{"formula": "orthorhombic perovskite NaFeF3", "xc": "HSE", "theoretical band gap [eV]": 3.34}
{"formula": "Ti3Sb", "sg": "Pm-3m", "case": "(111) surface, 4.7 Å film", "xc": "HSE", "theoretical band gap [eV]": 0.00, "measured": "bulk Ti3Sb (Pm-3n): band gap = 0 eV (a metal, no gap)"}
{"formula": "ordered PtS1.25Te0.75", "sg": "#6", "xc": "DFT-LDA", "theoretical band gap [eV]": 0.00}
{"formula": "Au6Ag5Sn", "case": "(010)-oriented slab, ~9 Å slab cut parallel to {11-20} of the hexagonal parent structure, with Cu occupying the outermost Ag sites", "xc": "r²SCAN", "theoretical band gap [eV]": 0.00}
{"formula": "CaTaNO2", "sg": "#140", "case": "(100) facet, film thickness 5.4 Å", "xc": "HSE", "theoretical band gap [eV]": 3.68, "measured": "bulk CaTaNO2 (perovskite, Pnma): optical gap = 2.4 eV (powder, from absorption onset wavelength, diffuse reflectance)"}
{"formula": "ordered Mg0.75Zn0.25CN2", "sg": "#166", "xc": "mBJ", "theoretical band gap [eV]": 4.07}
{"formula": "RbK2P", "sg": "Fm-3m", "case": "(110) surface, 8.4 Å film", "xc": "DFT-LDA", "theoretical band gap [eV]": 0.00}
{"formula": "ZrGeSSe3", "sg": "#36", "case": "two-dimensional crystal, layer number N = 1", "xc": "HSE06+D3", "theoretical band gap [eV]": 1.74}
{"formula": "Cd2SnO4", "sg": "Pbam", "case": "(110) surface, 9.7 Å film", "xc": "HSE", "theoretical band gap [eV]": 1.41}
{"formula": "Ti2Nb3Ru5", "case": "(100) film, about 13 Å thick ({211} on the underlying cubic axes), with Co for the outermost Ru", "xc": "HSE", "theoretical band gap [eV]": 0.00}
{"formula": "In2Ga2ZnCuO8", "sg": "#6", "xc": "SCAN", "remark": "doubtful: the gap is so narrow that the bands may be crossed or inverted", "theoretical band gap [eV]": 0.14}
{"formula": "TiNb2Sn", "sg": "#216", "case": "(110) facet, film thickness 9.3 Å", "xc": "HSE", "theoretical band gap [eV]": 0.00}
{"formula": "Hf2TiSe6", "sg": "P-31m", "case": "sheet, 4 layers", "xc": "HSE06+D3", "theoretical band gap [eV]": 0.74}
{"formula": "ordered MoS0.6Se1.4", "sg": "#8", "xc": "HISS+SOC", "theoretical band gap [eV]": 1.45}
{"formula": "Mn3B4", "sg": "#71", "case": "(100) facet, film thickness 5.8 Å", "xc": "PBEsol+DMFT", "theoretical band gap [eV]": 0.00, "measured": "bulk Mn3B4 (Immm): band gap = 0 eV (metallic, no gap)"}
{"formula": "Fe2PtNi", "sg": "I4/mmm", "xc": "r²SCAN", "theoretical band gap [eV]": 0.00}